KLiNb<sub>2</sub>O<sub>6</sub> (R32, no. 155) | DFT (PBE) | effective mass of electrons: 0.48 m₀
Ti<sub>5</sub>C<sub>2</sub>N<sub>3</sub> (R-3m, no. 166), -3% (0001) biaxial strain | GFN1-xTB (tight binding) | volume per atom: 9.1 Å^3/atom
CuAu-I-type Ga<sub>2</sub>AsSb | MACE-MPA-0 (machine-learned potential) (remark: without LO-TO splitting) | highest optical phonon frequency at Γ: 226 cm⁻¹
Bi<sub>2</sub>Te<sub>2</sub>S, 2D sheet | PBE+D3(BJ) (remark: doubtful) | conduction band minimum below the vacuum level: 4.10 eV
MnCoP (P-62m, no. 189), (0001) plane strained biaxially by +2.4%, remaining dimensions unchanged | DFT (PBE) | D(E) averaged from about 0.2 eV below to about 0.2 eV above E<sub>F</sub>: 0.529 states/eV per atom | spin polarization P close to the Fermi level: -61.12 % | largest on-site spin moment: 2.831 μB | strain-induced change in total energy: 18.08 meV atom⁻¹ | mean in-plane normal stress in the tension-positive convention: 9.983 GPa
Mg<sub>2</sub>SSe (R-3m, no. 166) | DFT (PBEsol) | calculated E<sub>g</sub> (direct): 2.654 eV
cubic magnesium stannide | r2SCAN+rVV10 | ΔH<sub>f</sub>: -0.24 eV/atom [observed: formation enthalpy -80.5 kJ/mol (CaF2 type (C1), 298 K)]
LiLaMnO4 (P4/nmm) | PBE+U | ΔH<sub>f</sub>: -2.67 eV/atom
W<sub>3</sub>MoS<sub>6</sub>Te<sub>2</sub> (Pm, no. 6), +1.5% (001) biaxial strain | PBE+D3(BJ) | hole effective mass m<sub>h</sub>* harmonically averaged over directions: 0.746 m₀ | strain-induced change in total energy: 6.123 meV atom⁻¹ | mean in-plane normal stress in the tension-positive convention: 3.433 GPa
Co<sub>3</sub>Fe (Pm-3m, no. 221), fixed Pt<sub>3</sub>Fe cell | EAM (force field) (remark: without LO-TO splitting) | highest optical phonon frequency at Γ: 175 cm⁻¹
NaMnF<sub>3</sub> (sodium manganese trifluoride) (Pm-3m, no. 221) | PET-OMat-S (machine-learned potential) | volume per atom: 14.9 Å^3/atom [observed: NaMnF3 (Pnma): volume 12.76 Å³/atom (diffraction)]
BaSrTi<sub>2</sub>O<sub>6</sub> (BST50) (Pmm2, no. 25) | SCAN | volume per atom: 12.4 Å^3/atom
MoWS<sub>2</sub>Se<sub>2</sub> (P-6m2, no. 187) | PBE0@PBE | calculated bandgap energy: 1.92 eV [observed: MoWS2Se2 (alloy, P63/mmc): optical gap 1.74 eV (nanostructure, UV-Vis absorbance)]
Nb<sub>4</sub>CN<sub>3</sub> (P-3m1, no. 164), (11-20) plane strained biaxially by -2.4%, remaining dimensions unchanged | DFT (PBEsol) | D(E) averaged from about 0.2 eV below to about 0.2 eV above E<sub>F</sub>: 0.285 states/eV per atom | strain-induced change in total energy: 33.41 meV atom⁻¹ | mean in-plane normal stress in the tension-positive convention: -21.86 GPa
PtBrCl (Cc) | DFT (LDA) | effective mass of electrons: 0.58 m₀
Nb<sub>4</sub>AlN<sub>5</sub> (C2/m, no. 12) | PET-OMat-S (machine-learned potential) | ΔH<sub>f</sub>: -0.99 eV/atom
EuTiO3 (Pm-3m), -1% uniaxial strain along [110] | DFT (PBE) | net magnetization: 1.37 μB/atom [observed: unstrained EuTiO3 (I4/mcm): saturation moment per atom 1.386 μB (powder, in a saturating field, 1.3 K, saturation magnetisation above 1.4 T)]
scotlandite (lead sulfite), +2% uniaxial strain parallel to [001] | PET-OMat-S (machine-learned potential) | volume per atom: 15.6 Å^3/atom [observed: unstrained PbSO3 (P21/m): volume 14.77 Å³/atom (diffraction)]
SnGe (Imm2, no. 44), (001) plane strained biaxially by +1%, remaining dimensions unchanged | PBE+rVV10L | D(E) averaged from about 0.2 eV below to about 0.2 eV above E<sub>F</sub>: 0.071 states/eV per atom
InAlSb2 (P3m1), -1% biaxial strain in the (0001) plane | DFT (PBEsol) | hole effective mass m<sub>h</sub>* harmonically averaged over directions: 0.091 m₀ | strain-induced change in total energy: 2.431 meV atom⁻¹ | mean in-plane normal stress in the tension-positive convention: -1.064 GPa
SnSi<sub>5</sub>C<sub>3</sub>Ge<sub>3</sub> (P3m1, no. 156), +0.5% uniaxial strain parallel to [0001] | GFN1-xTB (tight binding) | volume per atom: 17.2 Å^3/atom
ZnBi (Pbca, no. 61), +0.8% (001) biaxial strain | DFT (PBEsol) | cell parameter a: 6.431 Å | unit-cell edge length b: 8.008 Å | length of lattice vector c: 8.232 Å | density: 8.597 g/cc | mean NN distance: 2.691 Å | smallest first-neighbour distance of bismuth: 2.737 Å
PbHfS3 (Pnma) | DFT (PBEsol) | calculated bandgap energy: 1.12 eV
WMoTe4 (P-6m2) | PBE+D3(BJ) | single-crystal elastic constant C33: 69.60 GPa | single-crystal elastic constant C44: 30.62 GPa | Hill-averaged Poisson ratio: 0.171
LuMn5 (P6/mmm), on the lattice of LuNi5 | DFT (PBE) (remark: doubtful) | net magnetization: 0.57 μB/atom
HfMo<sub>2</sub>SnS<sub>8</sub> (C2/m, no. 12) | DFT (PBE) | density: 4.725 g/cc | mean NN distance: 2.453 Å | cell parameter a: 12.20 Å | unit-cell edge length b: 6.680 Å | length of lattice vector c: 7.654 Å | lattice parameter β (conventional cell): 122.8 degrees
M'-type yttrium tantalate, +1.5% (100) biaxial strain | HSE06@PBE | calculated E<sub>g</sub> (direct): 6.343 eV [observed: unstrained YTaO4 (C2/c): optical gap 5.0 eV (single crystal, absorption edge from Tauc plots of polarized transmittance)]
HfTiS4 (P-3m1) | MACE-MPA-0+D3(BJ) (machine-learned potential) | lowest zone-centre optic mode frequency (negative when imaginary): 29.02 cm⁻¹
Ba<sub>2</sub>TiNbO<sub>6</sub> (P4/mmm, no. 123), +1% (001) biaxial strain | DFT (r2SCAN) | D(E) averaged from about 0.2 eV below to about 0.2 eV above E<sub>F</sub>: 0.221 states/eV per atom
WC-type CrC (P-6m2), -2% biaxial strain in the (0001) plane | PW91 | D(E) averaged from about 0.2 eV below to about 0.2 eV above E<sub>F</sub>: 0.304 states/eV per atom | average v<sub>F</sub>: 3.873 10⁵ m/s | strain-induced change in total energy: 15.35 meV atom⁻¹ | mean in-plane normal stress in the tension-positive convention: -14.59 GPa
Hf<sub>4</sub>ZrS<sub>2</sub>Se<sub>8</sub> (P-3m1, no. 164), P = 3 GPa | PBE+D3(BJ) | volume per atom: 22.1 Å^3/atom
SrAl2SnO6 (R32) | DFT (PBE) | calculated bandgap energy: 0.66 eV